crystal, space group, system, theory, remark, result, experiment
Na3ScI6, Fm-3m, at 1.5 GPa, HSE06, -, computed direct band gap 3.242 eV, -
Tl2InScF6, Fm-3m, -, PBE, doubtful: it includes the strain energy of another functional's geometry, heat of formation -2.69 eV/atom, -
sulvanite-type TaCu3Se4, P-43m, [111] axis strained uniaxially by +1.6%, LDA+U, -, CBM effective mass 0.97 m0, -
CSi3, R3m, -, PET-OMAD-S (machine-learned potential), -, cell volume per atom 14.5 Å3/atom, -
TiSi7C8, P3m1, biaxially strained by -3% in the (0001) plane, PBEsol, -, computed direct band gap 1.377 eV, -
CdZnSSe, Pmm2, -, PBE, -, maximum distance from S to its first-shell neighbors 2.567 Å, -
Ti2SrBaO6, Pm, -, HSE03, -, computed band-gap energy 3.36 eV, "Ba0.5Sr0.5TiO3 (alloy, Pm-3m): optical gap = 3.05 eV (film, spin-coated at 5500 rpm on Si(100), annealed 850 C, reflectance Tauc plot)"
BaAl4, I4/mmm, "+4.5% biaxial strain in the (001) plane, other dimensions held", r²SCAN+D3(BJ), -, computed band-gap energy 0.00 eV, -
ZnHgS2, P63mc, "under uniaxial strain of +2.4% in the [11-20] direction, other dimensions fixed", r2SCAN, -, lowest zone-centre optic mode frequency (negative when imaginary) 24.36 cm⁻¹, -
Sc2Ge2Se5, P-3m1, -, rev-vdW-DF2, -, mass density 4.955 g cm⁻³; average nearest-neighbor distance 2.717 Å; cell length a 3.913 Å; c lattice constant 15.93 Å; average distance from the Se site to its first coordination shell 2.772 Å, -
hP12-WB2, P63/mmc, -, LDA (VWN), -, electronic DOS in a window of about ±0.4 eV centered on the Fermi energy 0.270 states/eV per atom, -
rock salt AlN, -, -, PW91, -, cell volume per atom 8.4 Å3/atom, AlN (P63mc): volume = 10.43 Å³/atom (diffraction)
beta-NiAl, -, biaxially strained by +4.5% in the (111) plane, PBE, -, electronic DOS in a window of about ±0.2 eV centered on the Fermi energy 0.449 states/eV per atom; average electron speed at the Fermi level 6.966 10⁵ m/s; energy relative to the unstrained structure 48.60 meV/atom; average of the two in-plane principal stresses (tension taken as positive) 13.27 GPa, -
In2PBr, -, "sheet, +2.4% biaxial strain in its plane", PBE+D3(BJ), -, conduction band minimum below the vacuum level 5.43 eV, -
ScAuSeTe, P3m1, under 2 GPa pressure, PBE, -, cell volume per atom 27.7 Å3/atom, -
2H-AlP, -, -, HSE06, -, computed band-gap energy 2.67 eV, AlP (F-43m): band gap = 2.45 eV (300 K)